DFT results

## ordered Cs$_{0.5}$K$_{0.5}$IO$_3$ (Pm), under biaxial strain of -0.75% in the (001) plane
MACE-MPA-0+D3(BJ) (machine-learned potential) results
energy relative to the unstrained cell: 0.432 meV/atom
mean in-plane stress, positive in tension: -0.490 GPa

## CoNi$_4$Pt$_5$ (P4/mmm), +1.8% shear, axes [110] and [001]
GGA-PBEsol results
mean distance to the nearest neighbour: 2.582 Å
shortest distance from Pt to its first shell of neighbours: 2.578 Å
longest distance from Pt to its first shell of neighbours: 2.673 Å

## Cd$_2$Pb$_3$S$_5$ (I4/mmm), under biaxial strain of +1.5% in the (100) plane
HSE results
lattice constant c: 28.75 Å
density: 6.764 g/cm³
mean distance to the nearest neighbour: 2.732 Å
shortest distance from Cd to its first shell of neighbours: 2.596 Å
longest distance from Cd to its first shell of neighbours: 2.933 Å
strain normal to the (100) plane: -1.198 %

## Mg3Zn3S2Se4 (P3m1), at 2 GPa
WC results
computed smallest direct gap: 1.984 eV

## AlCoCu (Imma)
MACE-MPA-0 (machine-learned potential) results
remark: without LO-TO splitting
highest zone-center phonon frequency: 390 cm-1

## FeO$_2$Pd (R-3m)
r²SCAN results
computed band gap: 0.0 eV

## In3B2P5 (R-3m)
vdW-DF-cx results
density of states within about 0.2 eV of the Fermi level: 0.351 states/eV per atom

## 8H-silicon carbide (P6$_3$mc), +3.6% shear, axes [11-20] and [1-100]
evGW0@r²SCAN results
computed smallest direct gap: 3.766 eV
median energy of the optical transitions: 8.640 eV
lab value: unstrained SiC (3C, F-43m): smallest direct gap = 6.0 eV (298 K)

## ordered Hf$_{0.5}$Zr$_{1.5}$MoSi$_2$ (Amm2), under biaxial strain of -2% in the (001) plane
r²SCAN results
lattice constant a: 3.710 Å
lattice constant b: 9.289 Å
lattice constant c: 9.594 Å
density: 7.597 g/cm³
mean distance to the nearest neighbour: 2.531 Å
shortest distance from Si to its first shell of neighbours: 2.354 Å

## ordered SnSe$_{0.75}$Te$_{0.25}$, 2D form, in-plane ε$_{xx}$ = ε$_{yy}$ = +1.5%
SCAN+rVV10 results
electron affinity: 3.4 eV

## Cs$_2$F$_5$Mn (P4/mmm)
PET-OMat-S (machine-learned potential) results
remark: not the ground state
volume: 23 Å³/atom

## ordered HgPb$_2$Se$_{0.5}$Te$_{2.5}$ (P3m1)
HSE results
formation energy: -0.3 eV/atom

## AuF$_6$Ni (R-3)
GGA-PBEsol results
volume: 13 Å³/atom

## Hg$_2$PbSe$_2$Te (Immm)
DFT-LDA results
remark: doubtful: it includes the strain energy of another functional's geometry
formation energy: -0.2 eV/atom

## Ga$_2$Rh (Fm-3m)
GGA-PBEsol results
elastic constant C44: 29.60 GPa
Poisson's ratio (Hill average): 0.416
longitudinal speed of sound in a polycrystal: 4.527 km/s
transverse speed of sound in a polycrystal: 1.714 km/s
elastic Debye temperature: 227.3 K

## Hg2Al3 (P-3m1)
r²SCAN results
density of states within about 0.2 eV of the Fermi level: 0.344 states/eV per atom

## foordite (tin niobate), under biaxial strain of +3% in the (001) plane
GGA-PBEsol results
computed band gap: 1.8 eV
lab value: unstrained SnNb2O6 (C2/c): band gap = 2.4 eV

## FePt2Mn (Pmmm)
PBEsol+SOC results
remark: not the ground state
net magnetic moment: 1.7 μB/atom

## SiC2N4 (Pn-3m), +3.6% biaxial strain in the (111) plane
HSE results
computed band gap: 5.6 eV

## CoO$_4$TiV (Cm)
WC results
density of states within about 0.2 eV of the Fermi level: 0.607 states/eV per atom
spin polarisation near the Fermi level: -69.88 %
largest spin moment on one atom: 2.211 μB

## AlCo$_4$Mo$_2$Ta (P-4m2)
PET-OMat-S (machine-learned potential) results
remark: without LO-TO splitting
highest zone-center phonon frequency: 360 cm-1

## Ti2Nb2CN (P3m1)
WC results
density of states within about 0.2 eV of the Fermi level: 0.730 states/eV per atom

## AlMo$_6$Si (P4/mmm)
r²SCAN results
volume: 15 Å³/atom

## CaHHgP (P6$_3$mc)
MACE-MPA-0 (machine-learned potential) results
shear modulus (Hill average): 28.51 GPa
Young's modulus (Hill average): 72.49 GPa
elastic constant C11: 92.09 GPa
elastic constant C12: 39.62 GPa
elastic constant C13: 33.01 GPa
elastic constant C33: 82.01 GPa